SevenNet-0 (machine-learned potential) run on HfWC (P3m1) finished: formation enthalpy = -0.45 eV/atom
PET-OMAD-S (machine-learned potential) run on TiPtSi2 (Pmn21) finished: formation enthalpy = -0.67 eV/atom
PBE+D3 run on orthorhombic Cd4MgSSe4 (Imm2) (remark: doubtful: it includes the strain energy of another functional's geometry) finished: formation enthalpy = -0.77 eV/atom
PET-OMat-S (machine-learned potential) run on trigonal Ga6N5P (P31m) finished: formation enthalpy = -0.40 eV/atom
DFT (PBEsol) run on trigonal MgS2SeZn2 (P3m1) finished: formation enthalpy = -0.95 eV/atom
DFT (LDA) run on WSTe (R3m) (remark: doubtful: it includes the strain energy of another functional's geometry) finished: formation enthalpy = -0.47 eV/atom
PET-MAD-S 1.6 (machine-learned potential) run on monoclinic PtS8SnZr2 (C2/m) finished: formation enthalpy = -1.10 eV/atom
DFT (PBEsol) run on trigonal FH2K9Te3 (P-3m1) finished: formation enthalpy = -1.04 eV/atom
DFT (PBEsol) run on orthorhombic OsSb2 (Pnnm) finished: formation enthalpy = -0.04 eV/atom; vs measured: formation enthalpy -22.2 kJ/mol (powder, high-temperature direct synthesis calorimetry)
SevenNet-l3i5 (machine-learned potential) run on monoclinic GeN4Sn2 (P2_1/m) finished: formation enthalpy = 0.17 eV/atom
DFT (LDA) run on SnGe (P63mc) finished: formation enthalpy = 0.04 eV/atom
DFT (LDA) run on monoclinic FeNb4Se8 (C2/m), two-dimensional (2D) nanosheet, layer count 1 (remark: doubtful: it includes the strain energy of another functional's geometry) finished: formation enthalpy = -0.85 eV/atom
DFT (PBE) run on Y2O3 (R-3c) finished: formation enthalpy = -3.56 eV/atom; vs measured: Y2O3 (cubic, Ia-3): formation enthalpy -1905 kJ/mol, or -3.949 eV/atom (298 K)
PET-MAD-S 1.6+D3(BJ) (machine-learned potential) run on rhombohedral Al2AsSb (R3m) finished: formation enthalpy = -0.37 eV/atom
PET-MAD-S 1.6+D3(BJ) (machine-learned potential) run on WMoS4 (Cm) finished: formation enthalpy = -1.04 eV/atom
DFT (r2SCAN) run on anatase IrO2 finished: formation enthalpy = -0.63 eV/atom; vs measured: IrO2 (P42/mnm): formation enthalpy -240.16 kJ/mol (298 K)
optB88-vdW run on monoclinic O8SiTiZr2 (C2/m) finished: formation enthalpy = -3.32 eV/atom
SevenNet-l3i5 (machine-learned potential) run on orthorhombic AsFeSb (Pmn2_1) finished: formation enthalpy = -0.16 eV/atom
PBE+D3(BJ) run on monoclinic Br3Cl3Ti2 (Cm), two-dimensional (2D) nanosheet, layer count 1 finished: formation enthalpy = -1.50 eV/atom
MACE-MPA-0 (machine-learned potential) run on orthorhombic AlCdInO4 (Imma) finished: formation enthalpy = -2.06 eV/atom
DFT (r2SCAN) run on hexagonal CSi (P6_3/mmc) (remark: doubtful: it includes the strain energy of another functional's geometry) finished: formation enthalpy = 0.54 eV/atom; vs measured: CSi (F-43m): formation enthalpy -73.1 kJ/mol (give or take 0.033, at 298 K)
DFT (LDA) run on monoclinic GeNi2Si (P2_1/m) (remark: doubtful: it includes the strain energy of another functional's geometry) finished: formation enthalpy = -0.47 eV/atom
DFT (PBEsol) run on rhombohedral CdMgO6SnTi (R3) finished: formation enthalpy = -2.22 eV/atom
PET-OMat-S+D3(BJ) (machine-learned potential) run on InGaAlSb3 (Pm) finished: formation enthalpy = -0.05 eV/atom